DFT results

chalcopyrite As2CdGe (No. 122), +1.5% biaxial strain parallel to (001) / LDA (remark: without LO-TO splitting) / highest-frequency Γ mode without LO–TO splitting 261 cm⁻¹ [lab value: unstrained As2CdGe (I-42d): highest zone-centre phonon 273.7 cm⁻¹ (room-temperature micro-Raman)]
Ir2MgO4 (No. 227), +3% biaxial strain parallel to (001) / PET-OMAD-S (machine-learned potential) (remark: without LO-TO splitting) / highest-frequency Γ mode without LO–TO splitting 578 cm⁻¹
B2NP (No. 156), +0.5% [1-100] uniaxial strain / MACE-MPA-0 (machine-learned potential) (remark: without LO-TO splitting) / highest-frequency Γ mode without LO–TO splitting 730 cm⁻¹
C8NbSi7 (No. 160) / SevenNet-l3i5 (machine-learned potential) (remark: without LO-TO splitting) / highest-frequency Γ mode without LO–TO splitting 861 cm⁻¹
chalcopyrite MgN2Si, -1.2% biaxial strain parallel to (001) / r2SCAN (remark: without LO-TO splitting) / highest-frequency Γ mode without LO–TO splitting 892 cm⁻¹ [lab value: unstrained MgN2Si (wurtzite-derived orthorhombic, Pna21): highest zone-centre phonon 1026 cm⁻¹ (powder, Raman)]
CdO2Zn (No. 123) / PBEsol (remark: without LO-TO splitting) / highest-frequency Γ mode without LO–TO splitting 472 cm⁻¹
CsRb3H2Br2 (I4/mmm) / PBE (remark: without LO-TO splitting) / highest-frequency Γ mode without LO–TO splitting 373 cm⁻¹
Ru6Si4SrZr (No. 191) / SevenNet-0 (machine-learned potential) (remark: without LO-TO splitting) / highest-frequency Γ mode without LO–TO splitting 461 cm⁻¹
LiZrPt2 (Fm-3m) / PET-OMAD-S (machine-learned potential) (remark: without LO-TO splitting) / highest-frequency Γ mode without LO–TO splitting 376 cm⁻¹
w-BN, -3% axial strain along [11-20] at fixed cross-section / PBEsol (remark: without LO-TO splitting) / highest-frequency Γ mode without LO–TO splitting 1140 cm⁻¹ [lab value: unstrained BN (hexagonal, AA' stacking, P63/mmc): highest zone-centre phonon 1366 cm⁻¹ (Raman spectroscopy)]
GaInN2 (No. 115), -3% biaxial strain parallel to (001) / PBE (remark: without LO-TO splitting) / highest-frequency Γ mode without LO–TO splitting 626 cm⁻¹
NaBiSe2 (P4/mmm) / PBE (remark: without LO-TO splitting) / highest-frequency Γ mode without LO–TO splitting 207 cm⁻¹